First-principles data

TlAg5S4 in Cmc21, #36 / PBE / cell volume per atom: 21.8 Å3/atom
Pb4SnSe5 in R-3m / r2SCAN+rVV10 / magnetic moment: 0.00 μB/atom
Mn2TiO6 in Pm / r2SCAN+rVV10 / mass per unit volume: 4.71 g cm⁻³ / energy relative to the most stable decomposition products: 36 meV per atom / cohesive energy (E_coh): 5.69 eV per atom
elemental silicon (Si) in C2221, #20, no spin / PBE / mass per unit volume: 2.59 g cm⁻³ / cohesive energy (E_coh): 4.29 eV per atom; vs observed: Si (Fd-3m): cohesive energy = 4.63 eV per atom (0 K); Si (α): density = 2.33 g/cm³ (298 K)
Rb5S2Cl in P21/c, #14 / DD-RSH-CAM with spin-orbit coupling / theoretical bandgap: 4.34 eV
CaIrAs in Cmcm / r2SCAN / mass per unit volume: 8.97 g cm⁻³ / energy relative to the most stable decomposition products: 30 meV per atom / cohesive energy (E_coh): 4.88 eV per atom / N(EF): 0.28 per eV per atom
CdClF in P4/nmm / PBE0 / theoretical bandgap: 4.62 eV
gadolinium trichloride (GdCl3) in P63/m, #176 / r2SCAN+rVV10 / cell volume per atom: 23.9 Å3/atom; vs observed: volume = 24.09 Å³/atom (diffraction)
NaTlSe2 in I4/mcm / r2SCAN+rVV10 / cell volume per atom: 25.6 Å3/atom
TiNi2Si2 in I4/mmm, #139 / r2SCAN / mass per unit volume: 5.78 g cm⁻³ / cohesive energy (E_coh): 5.31 eV per atom / N(EF): 0.71 per eV per atom
CsThICl3F in Pnma, #62 / r2SCAN+rVV10 / theoretical bandgap: 3.63 eV
LiPd in Fd-3m, #227 / PBE / cell volume per atom: 14.7 Å3/atom; vs observed: LiPd (P-6m2): volume = 13.85 Å³/atom (diffraction)
RbKNiP2 in Cmcm, #63 / HSE06 / theoretical min. direct gap: 2.02 eV
RbIF6 in Fm-3m / r2SCAN / cell volume per atom: 27.7 Å3/atom
MgMn(HF2)2F2 in P4/mnc / PBE0 / formation energy per atom: -2.61 eV per atom
Li8Al in R-3 / PBE / cell volume per atom: 18.3 Å3/atom
TiVF6 in P21/c, #14 / r2SCAN+U / largest site-resolved magnetic moment: 1.56 μB / magnetisation μ0M: 0.32 T / energy by which FM order is favored over the best competing order: 2 meV per magnetic atom
AuTe2Br in Cmcm, #63 / HSE06 / theoretical bandgap: 0.00 eV
PdSeO4 in C2/c / r2SCAN / mass per unit volume: 4.49 g cm⁻³ / energy relative to the most stable decomposition products: 77 meV per atom / cohesive energy (E_coh): 3.55 eV per atom
Fe2GaO4 in Fd-3m / r2SCAN / magnetic moment: 1.29 μB/atom; vs observed: saturation moment per atom = 0.679 μB (spinel, quenched)
Ba2Mn2P2O in R-3m / r2SCAN / mass per unit volume: 4.91 g cm⁻³ / energy relative to the most stable decomposition products: 100 meV per atom / cohesive energy (E_coh): 4.32 eV per atom / N(EF): 0.11 per eV per atom
chalcopyrite-type BeSiP2 / PBE / theoretical min. direct gap: 1.20 eV
NiCr2S4 in C2/m / r2SCAN / mass per unit volume: 4.23 g cm⁻³
LiMnRuCl6 in C2, #5 / r2SCAN+U+rVV10 (remark: the magnetic order is undecided) / largest site-resolved magnetic moment: 4.47 μB / magnetisation μ0M: 0.00 T
CoRh2GeO6 in R3, #146 / r2SCAN+U / mass per unit volume: 7.05 g cm⁻³
LiMnCrO4 in P2/m, #10 / r2SCAN+U / largest site-resolved magnetic moment: 2.62 μB / magnetisation μ0M: 0.00 T / energy by which FM order is favored over the best competing order: -3 meV per magnetic atom
CaGeO2(OH)2 in Cc, #9 / r2SCAN+rVV10 / formation energy per atom: -2.03 eV per atom
AcTh2P2 in I4/mmm, #139 / r2SCAN / magnetic moment: 0.00 μB/atom
LiVFeSi in F-43m / HSE06 / theoretical bandgap: 1.18 eV
Mg(ClO4)2·2H2O in P-1, #2 / HSE06+D3 / magnetic moment: 0.00 μB/atom
Cs3Mn2F6 in I4/mmm, #139 / r2SCAN+U / largest site-resolved magnetic moment: 4.18 μB / magnetisation μ0M: 0.00 T / energy by which FM order is favored over the best competing order: -27 meV per magnetic atom
CaLu2S4 in Pnma, #62 / r2SCAN / theoretical min. direct gap: 1.86 eV